DFT results

HSE06 predicts that rhombohedral Mo3Nb3PbSi in R3 has an atomic volume of 16.6 Å^3/atom. BEEF-vdW predicts that triclinic Cl2GaI2Y in P-1 has an atomic volume of 39.2 Å^3/atom. r2SCAN predicts that SiSn in I213 has an atomic volume of 24.6 Å^3/atom. GAM gives tetragonal C3NNb4Ru4 in I4mm an atomic volume of 12.1 Å^3/atom. MACE-MPA-0 (machine-learned potential) gives rhombohedral Co3RhY2 in R-3m (remark: not the ground state) an atomic volume of 16.2 Å^3/atom. HSE06+D3 gives orthorhombic In2Te5 (diindium pentatelluride) in Cmc21 an atomic volume of 35.6 Å^3/atom. Measurements on In2Te5 (C2/c) find a volume of 35.19 Å³/atom (diffraction). WC predicts that tetragonal K2NbO6Ta in I4mm has an atomic volume of 12.7 Å^3/atom. PET-OMat-S (machine-learned potential) predicts that tetragonal AsCaNi2Si in I4mm has an atomic volume of 15.9 Å^3/atom. PBEsol gives monoclinic BaSnSrTe3 in C2 an atomic volume of 37.1 Å^3/atom. rVV10 predicts that tetragonal CoIn2Mg2 in P4/mmm has an atomic volume of 24.1 Å^3/atom. r2SCAN gives tetragonal Co2Ge2Lu in I4/mmm an atomic volume of 15.0 Å^3/atom. PET-OMAD-S (machine-learned potential) predicts that tetragonal Ag2Hf5Ta in P-4m2 has an atomic volume of 19.5 Å^3/atom.